First-principles data

Within rev-vdW-DF2, GeSbSe in P-3m1, #164 is found to have a volume per atom of 26.7 Å³/atom.
UWO6 in P4, #75 was studied in r2SCAN+U, where its formation energy per atom equals -2.74 eV atom⁻¹.
NiHfSi2O7 in C2, #5 was studied in r2SCAN+U, where its calculated E_g (direct) equals 4.30 eV and its calculated E_g (with SOC) equals 4.30 eV.
Within r2SCAN+U, α-CoV2O6 in C2/m, #12 is found to have a largest local moment of 2.57 Bohr magnetons, a magnetisation μ_0M of 0.00 T and an energy gain of the FM state over the most stable alternative spin configuration of -1 meV per magnetic atom. As measured, it has an ordered moment of 4.77 μB (for Co, including a large orbital part, at 4 K, by neutron diffraction, on a powder) and a saturation moment per atom of 0.5 μB (powder, in a saturating field, 2 K, SQUID-VSM).
K8SnSb4 in Fd-3m (temperature: 300, mass of: K, mass: 133.0) was studied in Boltzmann equation in r2SCAN, with K's mass set to 133, where its directionally averaged κ_L at 300 K from the r2SCAN phonon BTE with one element's mass altered equals 0.53 W m⁻¹ K⁻¹, its lattice thermal conductivity along the most conductive direction at 300 K (BTE, r2SCAN, atomic mass of one element changed) equals 0.53 W m⁻¹ K⁻¹, its lattice thermal conductivity along the least conductive direction at 300 K (BTE, r2SCAN, one element's atomic mass modified) equals 0.53 W m⁻¹ K⁻¹, its ratio of κ_ph along the most conductive direction to that along the least conductive at 300 K with one element assigned a different mass (Boltzmann transport, r²SCAN meta-GGA) equals 1.00, its direction-averaged κ_L at 300 K without isotope scattering (r2SCAN phonon BTE, modified atomic mass for one element) equals 0.53 W m⁻¹ K⁻¹ and its mean relative phonon linewidth at 300 K (BTE, r2SCAN, one element's mass changed) equals 3.70 %.
Pt4Ge3SiTe4 in R3, #146 was studied in r2SCAN+rVV10, where its density ρ equals 10.46 g/cm^3, its energy relative to the most stable decomposition products equals 34 meV per atom and its cohesion energy equals 4.79 eV atom⁻¹.
Within r2SCAN, K2Nb2MoSi6N12 in P-62m, #189 is found to have a volume per atom of 11.5 Å³/atom.
Within r2SCAN, of the electrons alone, at long wavelengths, LaNb3O6 in P6322 is found to have a refractive index anisotropy (Δn) of 1.025 and a refractive index n of 2.876.
Within a model fitted to full electron-phonon transport (PBEsol, on bands fitted to HSE06's, with spin-orbit coupling), chalcopyrite CuBS2 (carriers: electrons) is found to have a maximum n-type power factor (direction-averaged, from a model fitted to full matrix elements) of 26 μW/(cm K²).
Rh2Ga9 in I4/m, #87 was studied in r2SCAN, where its bulk modulus equals 87 GPa.
ZrAuGa in F-43m, #216 (carriers: holes) was studied in full matrix elements in PBEsol, on HSE06's bands, where its hole mobility μ_h (full matrix elements) equals 66 cm²/Vs.
Mg2Sn(CN2)N2 in P-3m1 was studied in r2SCAN, of the electrons alone, at long wavelengths, where its refractive index anisotropy (Δn) equals 0.094 and its refractive index n equals 2.178.